Simulation summary

crystal & space group & system & theory & remark & calculated bandgap energy [eV] & expt. \\
\hline
SrPbTi2O6 & P4/mmm & - & HSE03 & - & 2.45 & Pb0.5Sr0.5TiO3 (alloy): optical gap = 3.55 eV (film) \\
Sc3InAlN5 & Cm & - & DFT-PBE & - & 0.92 & - \\
GeBi3SbSe7 & P3m1 & - & DFT (LDA) & doubtful: the gap is so narrow that the bands may be crossed or inverted & 0.13 & - \\
O3-NaScO2 & R-3m & +1.5% biaxial strain in the (0001) plane & GW (G₀W₀@PBEsol) & - & 6.49 & - \\
α-gallium nitride & - & +2% uniaxial strain along [1-100] & DFT-PBE & - & 1.81 & unstrained GaN (2H, P63mc): band gap = 3.4 eV \\
sodium oxide & Pn$\bar{3}$m, No. 224 & - & PBE0 & - & 2.51 & - \\
WMo$_{2}$ & C2/m, No. 12 & - & DFT-PBEsol & - & 0.00 & - \\
Ag$_{2}$GaAlO$_{4}$ & C2/m, No. 12 & at 5 GPa & mBJ & - & 1.80 & - \\
In$_{2}$GaP$_{3}$ & P3m1, No. 156 & - & HSE06@PBE & - & 1.29 & - \\
GeSe2 & - & sheet, +0.8% biaxial strain in its plane & LDA+SOC & - & 0.00 & - \\
PbTiSb2 & R3m & - & DFT-PBEsol & - & 0.00 & - \\
GaAlN$_{2}$ & P3m1, No. 156 & +2% uniaxial strain along [0001] & DFT-r2SCAN & - & 3.19 & - \\
tellurium dibromide & P4$_{2}$/mnm, No. 136 & on the lattice of TeI2 & HSE06@PBE & - & 1.08 & - \\
Mo$_{2}$SSe$_{3}$ & P$\bar{3}$m1, No. 164 & +1.6% biaxial strain in the (0001) plane & GFN1-xTB (tight binding) & doubtful: it relaxed to a cell whose proportions differ from the given one's by over 8% & 0.64 & - \\
Mg$_{2}$SnSe$_{3}$ & Immm, No. 71 & on the lattice of Mg2SnS3 & DFT-PBE & - & 0.37 & - \\
CaYGaO$_{4}$ & I4mm, No. 107 & - & revPBE & - & 3.87 & - \\
CeNi$_{4}$Al & Cmmm, No. 65 & - & DFT-PBE & - & 0.00 & - \\
SrZn$_{2}$N$_{2}$ & P$\bar{3}$m1, No. 164 & - & DFT-r2SCAN & - & 0.93 & band gap = 1.6 eV (powder) \\
SnGeSi$_{2}$O$_{8}$ & Pm, No. 6 & - & GW (G₀W₀@PBE) & - & 4.16 & - \\
K2SeBr6 & Fm-3m & -1% uniaxial strain along [111] & DFT-r2SCAN & - & 1.85 & - \\
BiPO4 & Cmcm & - & HSE06@PBE & - & 5.16 & BiPO4 (phase not stated): optical gap = 4.2 eV (Tauc-type extrapolation, hydrothermal powder, UV-Vis diffuse reflectance) \\
ZrGeSi$_{4}$N$_{8}$ & Pm, No. 6 & -2.4% biaxial strain in the (001) plane & PBE0@PBE & - & 4.40 & - \\
HfTiMo2C4 & C2/m & -3% uniaxial strain along [010] & DFT-r2SCAN & - & 0.00 & - \\
barium hafnium sulfide & P4mm, No. 99 & - & HSE06@PBE & - & 1.53 & - \\